Simulation summary

Crystal, Space group, System, measured, Theory, Remark, Volume [A^3/atom]
ordered Sn₀.₅Si₀.₅O₂, Cmmm, -, -, LDA, -, 9.9
ordered Sr₀.₅Ca₀.₅CuO₂, P4/mmm, -3% biaxial strain in the (110) plane, -, PBEsol, -, 11.7
Au2AgSn, P-6m2, +0.8% biaxial strain in the (0001) plane, -, r2SCAN, -, 21.9
AgAu2In, F-43m, -, -, PET-MAD-S 1.6 (machine-learned potential), -, 18.6
Fe6ZnGe, P2/m, -, -, PBE, -, 12.3
Al₂C₃Ti₅ MAX phase, -, -0.5% uniaxial strain along [0001], -, PET-MAD-S 1.6 (machine-learned potential), -, 13.2
CCrTe, Pmn2₁, +2% biaxial strain in the (010) plane, -, MACE-MPA-0 (machine-learned potential), -, 15.4
ordered W₀.₅Mo₀.₅N, Pmm2, -2.4% uniaxial strain along [001], -, MACE-MPA-0 (machine-learned potential), -, 9.8
19H-CSi, -, -0.5% biaxial strain in the (10-10) plane, unstrained CSi (P3m1): volume = 10.34 Å³/atom (diffraction), r2SCAN, -, 10.2
Mo3ReS5Se3, Pm, +0.75% biaxial strain in the (001) plane, -, GFN1-xTB (tight binding), doubtful: it relaxed to a cell whose proportions differ from the given one's by over 8%, 18.6
Mo₅Ta₃, Pmmm, +1.5% biaxial strain in the (010) plane, -, PET-MAD-S 1.6 (machine-learned potential), -, 16.8
ordered InGa₀.₅Al₀.₅O₃, R3, -, -, PBE, -, 11.3